Computed values

GaCu2BTe4 (I-4) (-0.5% [100] uniaxial strain) was studied in SevenNet-l3i5+D3(BJ) (machine-learned potential), where its energy relative to the unstrained cell equals 0.078 meV/atom and its uniaxial stress, positive in tension equals -0.197 GPa.
Experiment gives unstrained Bi2Te3 (tetradymite, R-3m) a highest zone-centre phonon of 134 cm⁻¹ (Raman spectroscopy). Within rVV10, α-Bi2Te3 (+3% [11-20] uniaxial strain) (remark: without LO-TO splitting) is found to have a highest zone-center phonon frequency of 130 cm-1.